First-principles data

* Sn3S4Se2 (P-3m1): PBE+D3(BJ) lattice constant a 3.723 Å, lattice constant c 17.76 Å
* rock-salt ThN (Fm-3m): r²SCAN lattice constant a 5.169 Å, density 11.83 g/cm³, mean distance to the nearest neighbour 2.585 Å, shortest distance between two atoms 2.585 Å [experimental value: a = 5.16 Å, density 11.9 g/cm³]
* Ti2AlN3 (P-1): r²SCAN lattice constant a 4.170 Å, lattice constant b 5.130 Å, lattice constant c 5.921 Å
* Al3V3C4O4 (Pm), F substituting for O (next to 3 V), 25% F: GGA-PBE lattice constant a 7.523 Å, lattice constant b 3.284 Å, lattice constant c 7.961 Å, mean distance from the doped site to its 3 nearest neighbours 2.059 Å, change in volume per atom 1.113 %
* Nb2CO2Se (P2_1): GGA-PBEsol lattice constant a 5.890 Å, lattice constant b 5.114 Å, lattice constant c 6.548 Å
* Si3C2Ge (I-4m2): GGA-PBEsol lattice constant a 3.266 Å, lattice constant c 14.85 Å
* Sn3Ge2SiN8 (Pm), Sb at the Sn position (site 3 of 3), substitution level 1/9: GGA-PBE lattice constant a 8.455 Å, lattice constant b 3.247 Å, lattice constant c 8.487 Å, mean distance from the doped site to its 4 nearest neighbours 2.052 Å, change in volume per atom 0.889 %
* NbMoAl10 (P312), In at the Al position (site 4 of 5), substitution level 1/30: GGA-PBE lattice constant a 4.989 Å, lattice constant c 8.992 Å, mean distance from the doped site to its 12 nearest neighbours 2.892 Å, change in volume per atom 1.576 %
* GeSiN2O (P2_1): GGA-PBEsol lattice constant a 5.372 Å, lattice constant b 4.988 Å, lattice constant c 5.389 Å, β of the conventional cell 116.7 °
* BaZrO3 (I4/mcm): GGA-PBE lattice constant a 5.981 Å, lattice constant c 8.458 Å
* AuCrS2 (R-3m): GGA-PBEsol lattice constant a 3.451 Å, lattice constant c 21.28 Å [experimental value: a = 3.502, c = 21.531 Å (powder X-ray diffraction)]
* Sn2SeTe (R-3m), In substituting for Sn, 1 in 14: GGA-PBEsol lattice constant a 4.326 Å, lattice constant c 20.97 Å, mean distance from the doped site to its 6 nearest neighbours 3.044 Å, change in volume per atom -0.489 %
* GeSiO4 (P21): GGA-PBE lattice constant a 5.078 Å, lattice constant b 5.117 Å, lattice constant c 7.144 Å
* Ca2Mg4AsN3 (P1), Na at the Ca position (5-fold site), substitution level 1/6: r²SCAN lattice constant a 3.547 Å, lattice constant b 6.739 Å, lattice constant c 7.500 Å, mean distance from the doped site to its 5 nearest neighbours 2.688 Å, change in volume per atom -0.689 %
* Pb2OFCl (Cmme): GGA-PBE lattice constant a 5.818 Å, lattice constant b 12.78 Å, lattice constant c 5.866 Å, density 7.383 g/cm³, mean distance to the nearest neighbour 2.541 Å, shortest distance between two atoms 2.337 Å [experimental value: a = 5.729, b = 12.56, c = 5.729 Å (diffraction, on the paper's own axes)]
* L12 Ni3Si, Mn at the Ni position, substitution level 1/24: GGA-PBEsol lattice constant a 3.470 Å, mean distance from the doped site to its 12 nearest neighbours 2.471 Å, change in volume per atom 0.714 %